[RPBE] monoclinic tungsten(IV) oxide in #14: heat of formation = -1.72 eV atom⁻¹ [expt.: formation enthalpy = -589.6 kJ/mol (298 K, Kubaschewski thermochemical tables)]
[revPBE] rubidium metaborate in #167: heat of formation = -2.17 eV atom⁻¹ [expt.: formation enthalpy = -971 kJ/mol (298 K)]
[PBEsol] aragonite calcium carbonate: heat of formation = -2.34 eV atom⁻¹ [expt.: formation enthalpy = -1207 kJ/mol, or -2.502 eV/atom (BaCO3 type, 298 K)]
[r2SCAN+D3] monazite-type strontium chromate(VI): heat of formation = -2.58 eV atom⁻¹ [expt.: formation enthalpy = -1435 kJ/mol (monoclinic)]
[HSE06] GdRh2Si2 in #139: heat of formation = -1.30 eV atom⁻¹
[r2SCAN0] double perovskite Cs2TlAgBr6: heat of formation = -1.27 eV atom⁻¹
[PBEsol] antifluorite dilithium selenide: heat of formation = -1.26 eV atom⁻¹ [expt.: formation enthalpy = -96 kcal/mol (298 K)]
[revPBE] zirconium tin carbide MAX phase: heat of formation = -0.78 eV atom⁻¹